DFT results

crystal  symmetry  case  method  remark  result  lab value
Na₂SiMoN₄  I4̄  (001) in-plane biaxial strain of +3%  HSE06  -  computed band-gap energy 3.5 eV  -
ErZrBi  P4/nmm  at 1.5 GPa  r2SCAN+SOC  -  magnetization M 0.9 μB per atom  -
ErTi₃N₄  P6₃/mmc  -  MACE-MPA-0 (machine-learned potential)  -  lowest optical phonon frequency at Γ (imaginary shown as negative) 66.54 cm⁻¹  -
Na₂AuGaF₆  C2/m  (100) in-plane biaxial strain of +0.5%  PBEsol  -  elastic strain energy -0.038 meV/atom; half-trace of the in-plane stress tensor (compression negative) 0.234 GPa  -
AuPd₂In₂  I4mm  lattice parameters set to AuCu₂In₂ values  PBEsol+DMFT  -  maximum PM-phase persistent d-shell moment 0.015 μ_B; instantaneous d-shell moment (maximum over sites) 0.636 μ_B; quasiparticle mass enhancement 1.016  -
monoclinic BaBiO₃  C2/m  uniaxial strain ∥ [001]: +4.5%  PBEsol  -  elastic strain energy 15.34 meV/atom; applied uniaxial stress (σ > 0 for tension) 6.861 GPa  -
PdNb₂S₆  C2/m  -  N12  -  DOS within ~0.2 eV of EF 0.162 states/eV per atom  -
CsKInBi  R3m  at 2 GPa  HSE12s  -  computed band-gap energy 0.7 eV  -
TiNiAl  P63/mmc  on the lattice of TiPdAl  PET-OMat-S (machine-learned potential)  -  bulk modulus 81 GPa  -
rutile NiF2  P42/mnm  -  PBEsol  -  magnetization M 0.0 μB per atom  -
SbAlPAs  I41md  -  LDA  -  DOS within ~0.2 eV of EF 0.337 states/eV per atom  -
RuIrNi₃Al₅  P4mm  -  PET-OMat-S (machine-learned potential)  -  formation energy from the elements -0.7 eV per atom  -
Cu₄InGaAl₂S₈  Amm2  uniaxial strain ∥ [100]: -2%  PBE0-1/3  -  computed smallest direct gap 3.392 eV  -
C10H7Sb3  P-1  -  HSE06+D3  -  computed band-gap energy 1.5 eV  -
ZrV₂N  P4/nmm  -  PBEsol  -  elastic stiffness c33 366.3 GPa; elastic stiffness c44 32.26 GPa; Hill-averaged Poisson ratio 0.350  -
Ti₄N₃  I4/mmm  at 10 GPa  rev-vdW-DF2  -  V/N 10 Å³ per atom  -
C₇H₁₀O₅  P1  -  DD-r2SCANH  -  computed band-gap energy 9.3 eV  -
AuCu₄NiSn₂  Amm2  -  PBEsol  -  unit cell dimension a 4.304 Å; lattice constant b 5.607 Å; cell parameter along the c axis 9.589 Å; theoretical density 10.72 g/cm^3; mean nearest-neighbor separation 2.618 Å  -
velikite (Cu₂HgSnS₄)  -  uniaxial strain ∥ [100]: -1.5%  HSE06  -  computed band-gap energy 0.8 eV  unstrained Cu2HgSnS4 (I-42m): band gap = 0.83 eV (powder, UV/Vis/NIR diffuse reflectance)
LaAgPb₂Al  I4̄m2  -  r2SCAN  -  DOS within ~0.2 eV of EF 0.362 states/eV per atom  -
Ti₅Fe₄Au  P4/mmm  -  PBEsol  -  DOS within ~0.2 eV of EF 0.466 states/eV per atom; polycrystalline shear modulus in the Voigt-Reuss-Hill approximation 78.36 GPa; Young's modulus (Voigt–Reuss–Hill average) 207.2 GPa; elastic stiffness c11 344.0 GPa; elastic stiffness c12 105.5 GPa; elastic stiffness c13 139.0 GPa  -
MgHg2S3  Cm  Cm order  PBEsol  -  electron effective mass 0.06 m_0  -
Ru₃IrGa₄  R3̄m  -  SevenNet-l3i5 (machine-learned potential)  -  bulk modulus 204 GPa  -
TeAsBr  C2/m  -  LDA  doubtful  orientationally averaged effective hole mass (harmonic average) 0.786 m_0  -
TiCu₅  F4̄3m  uniaxial strain ∥ [110]: +1.5%  r2SCAN  -  theoretical density 8.050 g/cm^3; mean nearest-neighbor separation 2.492 Å; smallest first-neighbour distance of titanium 2.765 Å; longest center-to-vertex distance in the Ti coordination polyhedron 2.925 Å; mean transverse strain ε_trans -0.436 %  -
CO₂  P2₁/c  -  PBEsol  -  average nearest-neighbor distance at the 4-coordinate C site 1.393 Å  -
PdPt₅B₂  Immm  lattice parameters set to PdNi₅B₂ values  HISS  -  computed band-gap energy 0.0 eV  -
Ti3NbAlCo  Amm2  -  r2SCAN  -  V/N 16 Å³ per atom  -
AuCu₃  I4/mmm  uniaxial strain ∥ [001]: +1.5%  HLE17  -  DOS within ~0.2 eV of EF 0.253 states/eV per atom; average Fermi velocity 12.30 10⁵ m/s  -
Fe4PtPdNi2  Cmmm  -  LDA  doubtful  magnetocrystalline anisotropy energy (positive for an easy axis) -0.063 meV/atom; uniaxial magnetocrystalline anisotropy constant Ku (positive for easy axis) -0.860 MJ/m³  -
C5H16N2O10P2  P-1  at 0.5 GPa  rVV10  -  unit cell dimension a 6.803 Å; lattice constant b 9.453 Å; cell parameter along the c axis 10.45 Å; theoretical density 1.814 g/cm^3; mean nearest-neighbor separation 1.144 Å; smallest first-neighbour distance of oxygen 0.981 Å  -
SnGeSi₄  P3̄m1  -  SevenNet-l3i5 (machine-learned potential)  -  polycrystalline shear modulus in the Voigt-Reuss-Hill approximation 34.86 GPa; Young's modulus (Voigt–Reuss–Hill average) 90.31 GPa; elastic stiffness c11 127.4 GPa; elastic stiffness c12 53.41 GPa; elastic stiffness c13 44.96 GPa; elastic stiffness c33 120.8 GPa  -